Calculated properties

Hg<sub>3</sub>Zn<sub>2</sub>Te<sub>5</sub> [I-4m2], +2.4% uniaxial strain along [001]
functional: Stillinger-Weber (force field)
average volume per atom: 31.7 Å3/atom

Au<sub>4</sub>In<sub>2</sub>Sn<sub>3</sub>BiSb<sub>2</sub> [I-42m]
functional: DFT (LDA)
average volume per atom: 24.9 Å3/atom

famatinite Cu3SbS4 [I-42m], -1% uniaxial strain along [100]
functional: DFT-PBEsol
average volume per atom: 18.9 Å3/atom
lab value: unstrained Cu3SbS4 (I-42m): volume = 19.49 Å³/atom (diffraction)

zinc-blende SnGe, at 1 GPa
functional: WC
average volume per atom: 28.0 Å3/atom